Simulation summary

SevenNet-0 (machine-learned potential) run on ReSTe (F-43m) finished: volume = 22.8 Å³/atom; vs lab value: volume = 21.11 Å³/atom (296 K, diffraction)
r²SCAN run on CdTe finished: volume = 35.3 Å³/atom; vs lab value: volume = 34.01 Å³/atom (diffraction)
GGA-PBE run on cubic AuW (Pm-3m) finished: volume = 16.9 Å³/atom
GGA-PBEsol run on orthorhombic Ir (Cmcm) finished: volume = 14.1 Å³/atom; vs lab value: Ir (Fm-3m): volume = 14.15 Å³/atom (diffraction)
GGA-PBEsol run on WMoSi4 (Cmmm) finished: volume = 13.3 Å³/atom
rVV10 run on orthorhombic AlBN2 (Amm2) finished: volume = 11.2 Å³/atom
rVV10 run on ScGe2SbTe5 (P3m1) finished: volume = 30.5 Å³/atom
MACE-MPA-0 (machine-learned potential) run on tetragonal NbTiSr2O6 (P4/mmm) finished: volume = 13.0 Å³/atom
PET-OMat-S (machine-learned potential) run on monoclinic ordered Ge0.5Si2.5N4 (Pm) finished: volume = 10.9 Å³/atom
PBE+D3(BJ) run on MoReSe4 (Cm) finished: volume = 19.6 Å³/atom
PBE+D3(BJ) run on HfTiS2Se2 (Pm) finished: volume = 21.1 Å³/atom
GGA-PBE run on orthorhombic NbY2LaO7 (Cmcm) finished: volume = 13.9 Å³/atom
GGA-PBEsol run on orthorhombic Ti4CN (F222) finished: volume = 12.7 Å³/atom
r²SCAN run on orthorhombic ordered Ba0.5Sr0.5ZnOS (Amm2) finished: volume = 18.6 Å³/atom
GGA-PBEsol run on trigonal AgAu2 (P-3m1) finished: volume = 16.8 Å³/atom
GGA-PBE run on rhombohedral ordered Mg2Si0.5Ge0.5 (R-3m) finished: volume = 21.7 Å³/atom
r²SCAN run on monoclinic ZrHf2C3 (C2/m) finished: volume = 12.7 Å³/atom
SevenNet-0 (machine-learned potential) run on tetragonal TiGeO4 (I4_1/a) finished: volume = 9.9 Å³/atom
r²SCAN run on monoclinic Cu2GeSe3 (Cc) finished: volume = 21.5 Å³/atom; vs lab value: volume = 21.48 Å³/atom (293 K, diffraction)
CHGNet 0.3.0 (machine-learned potential) run on rhombohedral FeBiLaScO6 (R3) (remark: not the ground state) finished: volume = 13.3 Å³/atom
GGA-PBEsol run on Pd4TeSe3S4 (P1) finished: volume = 20.2 Å³/atom
r²SCAN run on α-cristobalite GeO2 (P4_12_12) finished: volume = 14.7 Å³/atom; vs lab value: GeO2 (P42/mnm): volume = 9.26 Å³/atom (diffraction)
PET-OMAD-S (machine-learned potential) run on rhombohedral Hf2AgN3 (R-3m) finished: volume = 13.3 Å³/atom
rigid-ion Morse (force field) run on orthorhombic ordered Ge0.5Si0.5O2 (Cmmm) finished: volume = 8.9 Å³/atom
SevenNet-l3i5 (machine-learned potential) run on orthorhombic ZrO2 (Pca2_1) finished: volume = 11.8 Å³/atom; vs lab value: volume = 11.28 Å³/atom (diffraction)
PBE+D3(BJ) run on monoclinic Mo3S4Se2 (Cm) finished: volume = 18.1 Å³/atom
r²SCAN+D3(BJ)-ATM run on trigonal ordered Cd0.5Zn0.5O (P3m1) finished: volume = 13.8 Å³/atom
MACE-MPA-0 (machine-learned potential) run on monoclinic Ga2In3N2As3 (Cm) finished: volume = 21.0 Å³/atom
SevenNet-l3i5 (machine-learned potential) run on orthorhombic BiGaSrBa5O2 (Pmm2) finished: volume = 33.3 Å³/atom
GGA-PBEsol run on chalcopyrite CuInSe2 (I-42d) finished: volume = 24.1 Å³/atom; vs lab value: volume = 24.30 Å³/atom (293 K, diffraction)
GGA-PBEsol run on tetragonal ordered SrZr0.5Ti0.5O3 (I4/m) finished: volume = 12.7 Å³/atom
MACE-MPA-0 (machine-learned potential) run on rhombohedral ordered SnS0.5Se0.5 (R-3m) finished: volume = 26.4 Å³/atom